DFT results

Formula	Space group	System	Theory	Mean atomic volume [A^3/atom]	lab value
Ag2S	C2/m	-	rVV10	20.3	Ag2S (P21/c): volume 18.90 Å³/atom (diffraction)
KLuO2	R-3m	-	MACE-MPA-0 (machine-learned potential)	17.8	-
BiCuO2	P63/mmc	-	r2SCAN	17.3	-
PdTa	P4/mmm	-	WC	15.8	-
BCu2GaTe4	I-4	-1% uniaxial deformation along [100]	r²SCAN+D4	24.0	-
ordered Sn0.6Si0.4	I41/amd	-	MACE-MPA-0 (machine-learned potential)	28.6	-
MoSi2-type Ti2Pd	I4/mmm	-	LDA	15.1	volume 16.00 Å³/atom (diffraction)
Rh5Ti	Cmmm	-	optB88-vdW	14.3	-